Computed values

Within GGA-PBEsol, K4ZnAs2 (11-20) (No. 166) (d_slab = 5.7 Å) is found to have an ionization potential of 2.13 eV.
Within HSE06@PBE, a sheet of 4H-stannic sulfide (N = 3 layers) is found to have a calculated band gap of 2.16 eV. Experimentally, bulk SnS2 (4-layer polytype, P63mc) has a band gap of 2.22 eV (optical absorption).
An Ir dopant on a Ru site in half-Heusler TaRuSb (sublattice concentration 1/8) was studied in GGA-PBEsol, where its calculated widest gap near the Fermi level equals 0.619 eV and its calculated gap between filled and empty levels equals 0.000 eV.
A sheet of Sb4S3Te3 (No. 8) (N = 2 layers) was studied in rev-vdW-DF2 (remark: doubtful), where its ionization potential equals 5.83 eV.